Compound, Space group, Case, Theory, Remark, Result, expt.
tetragonal Mn3Fe3PtCo, "P4mm, tetragonal", +1.5% (001) biaxial strain, SevenNet-l3i5 (machine-learned potential), -, "energy relative to the unstrained cell 2.854 meV/atom; mean in-plane stress, positive in tension 2.363 GPa", -
orthorhombic ReFe2Si3, "Cmmm, orthorhombic", -, LDA, -, bulk modulus 203 GPa, -
tetragonal Sc2MnCdC, "P4/mmm, tetragonal", lattice fixed to that of Sc2MnAuC, r2SCAN, doubtful, density of states within about 0.2 eV of the Fermi level 0.574 states/eV per atom, -
orthorhombic MnAu2In, "Pmmm, orthorhombic", -, WC, -, calculated band gap 0.00 eV, -
rhombohedral NiPbH6, "R-3m, rhombohedral", "under biaxial strain of +2.4% in the (10-10) plane, other dimensions fixed", TPSSh, -, calculated band gap 3.10 eV, -
Rh2Li3, R-3m, at 4 GPa, r2SCAN, -, volume 14.1 Å³/atom, -
rhombohedral Cd2Zn5Te7, "R3m, rhombohedral", -, HSE06, -, calculated smallest direct gap 1.787 eV, -
cubic Mn2CoGe, "F-43m, cubic", -, PBEsol, doubtful, elastic Debye temperature 472.9 K, -
tetragonal ordered Ga0.8Al0.2P, "I-4m2, tetragonal", -, GFN1-xTB (tight binding), -, elastic constant C44 49.83 GPa; Poisson's ratio (Hill average) 0.263; Vickers hardness (empirical estimate) 5.849 GPa; longitudinal speed of sound in a polycrystal 5.919 km/s; transverse speed of sound in a polycrystal 3.357 km/s; elastic Debye temperature 395.1 K, -
Cu3AsS2Se2, Fmm2, +0.8% biaxial strain in the (100) plane, r2SCAN, -, lattice constant a 7.533 Å; lattice constant b 7.764 Å; lattice constant c 10.88 Å; density 5.089 g/cm³; mean distance to the nearest neighbour 2.311 Å; shortest distance from Se to its first shell of neighbours 2.407 Å, -
orthorhombic SnPb2STe2, "Imm2, orthorhombic", -, PET-MAD-S 1.6 (machine-learned potential), -, volume 31.5 Å³/atom, -
monoclinic La4LuZr3Bi2Sb2, "C2, monoclinic", -, HSE06, doubtful: it includes the strain energy of another functional's geometry, energy of formation -0.84 eV/atom, -
rhombohedral CoTiCl6, "R-3, rhombohedral", -, TASK, doubtful, mean electron mass 1.51 m_e, -
tetragonal Sc5AgSe8, "I-4, tetragonal", -, PET-MAD-S 1.6 (machine-learned potential), without LO-TO splitting, top optical phonon 308 cm-1, -
tetragonal UPSe, "P4/nmm, tetragonal", +2.4% [001] uniaxial strain, r2SCAN, -, volume 21.9 Å³/atom, unstrained UPSe (P4/nmm): volume = 21.30 Å³/atom (diffraction)
orthorhombic Sc4BiSe3, "Pmmm, orthorhombic", +2.4% [010] uniaxial strain, PET-OMat-S (machine-learned potential), -, volume 22.8 Å³/atom, -
tetragonal Pb3SeTe2, "I4/mmm, tetragonal", -, LDA, -, onset of strong absorption (10 per μm) 1.172 eV; reflectance at 589 nm 70.15 %; refractive index at 589 nm 5.271; extinction coefficient at 589 nm 5.595; refractive index at 193 nm 1.347; extinction coefficient at 193 nm 1.557, -
triclinic C7H9NO2S, "P1, triclinic", -, HISS, doubtful, mean electron mass 2.08 m_e, -
Hf5Ni4Ge, P4/mmm, -, PET-OMat-S (machine-learned potential), -, volume 16.5 Å³/atom, -
pyrite iridium disulfide, -, -, PET-MAD-S 1.6 (machine-learned potential), -, shear modulus (Hill average) 86.42 GPa; Young's modulus (Hill average) 216.3 GPa; elastic constant C11 267.5 GPa; elastic constant C12 84.17 GPa; elastic constant C44 83.09 GPa; Poisson's ratio (Hill average) 0.252, -
hexagonal Fe4InGaN2, "P-6m2, hexagonal", -, r2SCAN, doubtful, energy of formation 0.13 eV/atom, -
orthorhombic MgZn5S6, "C222, orthorhombic", -, PBEsol+D3, -, hole mass (harmonic mean over directions) 0.399 m_e, -
ScAuAl, P-62c, +0.8% biaxial strain in the (10-10) plane, SG4, -, volume 18.3 Å³/atom, -
KTaSe2, P63/mmc, -, r2SCAN, -, volume 22.6 Å³/atom, -